DFT results

At the r²SCAN level, Cu₈HfSc₃ (R3m) (on the lattice of Sc3HfIr8) shows a DOS within ~0.4 eV of EF of 0.820 states/eV per atom.

At the GGA-PBE level, rock salt hafnium(IV) carbide (remark: without LO-TO splitting) shows a maximum zone-center phonon frequency (no LO-TO splitting) of 424 cm^-1.

According to GGA-PBE, ZrSi2O6 (C222) (on the lattice of GeSi2O6) has a computed band gap of 4.50 eV.

At the GGA-PBEsol level, TiNb3Li4 (Im-3m) shows a DOS within ~0.2 eV of EF of 0.534 states/eV per atom.

According to AM05, CO₄Ti (F4̄3m) has a conduction-band effective mass of 2.51 mₑ.

At the PET-OMAD-S (machine-learned potential) level, Pb₂SeTe (P4̄m2) shows a V/N of 42.3 Å3/atom.

In experiments on BaZrO3 (Pm-3m), the smallest direct gap is 4.89 eV (cubic perovskite, UV-visible transmittance). At the GGA-PBE level, cubic barium zirconium oxide shows a computed minimum direct band gap of 3.376 eV.

According to PBE+U, Al₃Ca₂CoO₈ (P2₁) has a formation enthalpy of -3.04 eV/atom.

According to GGA-PBE, an isolated sheet of gallium monotelluride has a valence band maximum below the vacuum level of 5.25 eV.

At the GGA-PBEsol level, an isolated sheet of MoReTe₄ shows a mean nearest-neighbor separation of 2.680 angstrom, a thickness between the outermost atoms of 4.029 angstrom, a cell length a of 3.356 angstrom, a unit-cell edge length b of 6.177 angstrom and an average of the 6 shortest interatomic distances from the Re site of 2.695 angstrom.

In experiments on GeS (orthorhombic, Pnma), the formation enthalpy is -69 kJ/mol, or -0.358 eV/atom. At the rev-vdW-DF2 level, GeS (F-43m) shows a formation enthalpy of -0.03 eV/atom.

Measurements on unstrained CsFeS2 (Immm) find a volume of 28.79 Å³/atom (diffraction). At the SevenNet-0 (machine-learned potential) level, CsFeS₂ (Immm) (-3% biaxial strain in the (001) plane) shows a V/N of 28.7 Å3/atom.